First-principles data

Within HSEsol+SOC, the SrPtO3 (11-20) surface (R-3, rhombohedral) (thickness t = 8.3 Å) is found to have a theoretical direct band gap of 2.280 eV.

Within rMS-RPBEl, the ScInS2 (11-20) surface (P6_3/mmc, hexagonal) (thickness t = 9.2 Å) is found to have a theoretical direct band gap of 1.403 eV.

Within sX-LDA, a (11-20) film of ZnAlPS (about 13 Å thick (on the ordered crystal's own axes), with Sb for the outermost P) is found to have a theoretical direct band gap of 2.008 eV.

the YScIn2N4 (010) surface (P2_1/m, monoclinic) (thickness t = 5.0 Å) was studied in PBEsol, where its theoretical direct band gap equals 0.852 eV.

Within HSE06, the RbNbCl6 (11-20) surface (R-3, rhombohedral) (thickness t = 9.4 Å) is found to have a theoretical direct band gap of 3.603 eV.

Within r²SCAN, KAuTe2 (P4/mbm, tetragonal) is found to have a theoretical direct band gap of 1.108 eV.

the scandium sesquitelluride (001) surface (Fddd, orthorhombic) (thickness t = 6.1 Å) was studied in r²SCAN, where its theoretical direct band gap equals 0.941 eV.

Within HSE06+D3(BJ), a sheet of SbSeO (C2) (1 layer) is found to have a theoretical direct band gap of 2.241 eV.

Within HISS+SOC, the (010) surface of InGa4AlSb6 (Cm) (19.6 Å film) is found to have a theoretical direct band gap of 1.346 eV.

Within PBEsol, a thin (010)-oriented layer of barium magnesium tetrafluoride (t ≈ 7 Å, outermost F atoms replaced with Cl) is found to have a theoretical direct band gap of 3.019 eV.

Within PBEsol, the ordered Mg0.5Hg0.5S (010) surface (Cm, monoclinic) (thickness t = 5.7 Å) is found to have a theoretical direct band gap of 2.123 eV.

zinc monoxide (Pbca, orthorhombic) was studied in HSEsol, where its theoretical direct band gap equals 2.424 eV. In experiments on ZnO (P63mc), the band gap is 3.28 eV (powder, 300 K, photoluminescence).